Within vdW-DF-cx, B1 NSc (in the HfN lattice) (remark: without LO-TO splitting) is found to have a highest zone-center phonon of 294 cm⁻¹. As measured, NSc (Fm-3m) has a highest zone-centre phonon of 340.7 cm⁻¹ (film, spectroscopic ellipsometry).

O₅SbTa (space group I4mm, tetragonal) was studied in MACE-MPA-0+D3(BJ) (machine-learned potential) (remark: without LO-TO splitting), where its highest zone-center phonon equals 967 cm⁻¹.

Within r2SCAN meta-GGA, t-O₂Zr (remark: without LO-TO splitting) is found to have a highest zone-center phonon of 647 cm⁻¹. Measurements on O2Zr (P42/nmc) find a highest zone-centre phonon of 648 cm⁻¹ (tetragonal, powder, Raman spectroscopy).

ordered InSe₀.₅S₀.₅ (space group P6̄m2, hexagonal) was studied in PBE+D3(BJ) (remark: without LO-TO splitting), where its highest zone-center phonon equals 274 cm⁻¹.

Within PET-OMat-S (machine-learned potential), AlBi₂FeO₆ (space group P4/mmm, tetragonal) (remark: without LO-TO splitting) is found to have a highest zone-center phonon of 716 cm⁻¹.

Ba₂O₆SZn (space group Fm3̄m, cubic) was studied in DFT (PBE) (remark: without LO-TO splitting), where its highest zone-center phonon equals 606 cm⁻¹.

ordered W₀.₅Mo₀.₅S₂ (space group P6̄m2, hexagonal) (uniaxial ε_[0001] = +1.5%, ε⊥ = 0) was studied in GFN1-xTB (tight binding) (remark: doubtful: it relaxed to a cell whose proportions differ from the given one's by over 8%; without LO-TO splitting), where its highest zone-center phonon equals 444 cm⁻¹.

Within DFT (PBEsol), Ni3Sb (space group P63/mmc) (remark: without LO-TO splitting) is found to have a highest zone-center phonon of 266 cm⁻¹.

GeO₆Ti₂ (space group C2, monoclinic) was studied in MACE-MPA-0+D3(BJ) (machine-learned potential) (remark: without LO-TO splitting), where its highest zone-center phonon equals 872 cm⁻¹.

ilmenite CdO₃Sn was studied in DFT (PBEsol) (remark: without LO-TO splitting), where its highest zone-center phonon equals 596 cm⁻¹.

Within MACE-MPA-0 (machine-learned potential), LiAuS (space group Fddd) (remark: without LO-TO splitting) is found to have a highest zone-center phonon of 352 cm⁻¹.

Within DFT (PBE), ScVH2 (space group Pmmm) (remark: without LO-TO splitting) is found to have a highest zone-center phonon of 1437 cm⁻¹.

A nanosheet of AuHO₂ was studied in PBEsol+D4 (remark: without LO-TO splitting), where its highest zone-center phonon equals 1434 cm⁻¹.

Au₄FN (space group P4̄3m, cubic) (under 10 GPa pressure) was studied in PW91 (remark: without LO-TO splitting), where its highest zone-center phonon equals 703 cm⁻¹.

Within PET-OMAD-S (machine-learned potential), MoRe (space group P3m1, trigonal) (remark: without LO-TO splitting) is found to have a highest zone-center phonon of 233 cm⁻¹.

ordered W₀.₇₅Mo₀.₂₅O₃ (space group R3̄, rhombohedral) was studied in DFT (PBE) (remark: without LO-TO splitting), where its highest zone-center phonon equals 995 cm⁻¹.

Within MACE-MPA-0 (machine-learned potential), AuInPtSn (space group F4̄3m, cubic) (remark: without LO-TO splitting) is found to have a highest zone-center phonon of 109 cm⁻¹.

CdHgSTe (space group R3m, rhombohedral) was studied in DFT (PBE) (remark: without LO-TO splitting), where its highest zone-center phonon equals 239 cm⁻¹.

Within DFT (PBEsol), α-quartz GeO₂ (remark: without LO-TO splitting) is found to have a highest zone-center phonon of 903 cm⁻¹. Measurements on it find a highest zone-centre phonon of 960 cm⁻¹ (Raman).

fluorite-type NiSi₂ was studied in PET-MAD-S 1.6 (machine-learned potential) (remark: without LO-TO splitting), where its highest zone-center phonon equals 330 cm⁻¹.

Ruddlesden-Popper Ba₂O₄Sn (under biaxial strain of +3% in the (001) plane) was studied in rigid-ion Morse (force field) (remark: without LO-TO splitting), where its highest zone-center phonon equals 589 cm⁻¹.

Cu₂O₃Sr (space group Cmmm, orthorhombic) (under 1.5 GPa pressure) was studied in PET-OMat-S (machine-learned potential) (remark: without LO-TO splitting), where its highest zone-center phonon equals 583 cm⁻¹.

Within r2SCAN meta-GGA, C15 V₂Zr (under biaxial strain of -1.2% in the (001) plane) (remark: without LO-TO splitting) is found to have a highest zone-center phonon of 226 cm⁻¹.

Within MACE-MPA-0+D3(BJ) (machine-learned potential), ordered Hf₀.₅Zr₀.₅O₂ (space group P4̄m2, tetragonal) (under biaxial strain of +2.4% in the (001) plane) (remark: without LO-TO splitting) is found to have a highest zone-center phonon of 619 cm⁻¹.

Heusler GeMnNi₂ (space group Fm3̄m, cubic) was studied in CHGNet 0.3.0 (machine-learned potential) (remark: without LO-TO splitting), where its highest zone-center phonon equals 96 cm⁻¹.

W2MoO9 (space group P4/mmm) was studied in PET-OMat-S (machine-learned potential) (remark: without LO-TO splitting), where its highest zone-center phonon equals 945 cm⁻¹.

Within MACE-MPA-0 (machine-learned potential), Ba₂O₉SrZr₃ (space group Pmm2, orthorhombic) (remark: without LO-TO splitting) is found to have a highest zone-center phonon of 765 cm⁻¹.

Within MACE-MPA-0 (machine-learned potential), Li4CuCoO4 (space group P2/m) (remark: without LO-TO splitting) is found to have a highest zone-center phonon of 549 cm⁻¹.

CSi (space group P6₃/mmc, hexagonal) (-2% axial strain in the [112̄0] direction) was studied in DFT-LDA (remark: without LO-TO splitting), where its highest zone-center phonon equals 794 cm⁻¹. Experimentally, unstrained CSi (3-layer polytype, F-43m) has a highest zone-centre phonon of 795 cm⁻¹ (Raman).

Within DFT (PBEsol), NaNF6 (space group Fm-3m) (remark: without LO-TO splitting) is found to have a highest zone-center phonon of 700 cm⁻¹.

Within DFT (PBE), CuAu-I ordered In₀.₅Ga₀.₅As (remark: without LO-TO splitting) is found to have a highest zone-center phonon of 229 cm⁻¹.

Within DFT (PBEsol), Ni₂Pt (space group I4/mmm, tetragonal) (remark: without LO-TO splitting) is found to have a highest zone-center phonon of 263 cm⁻¹.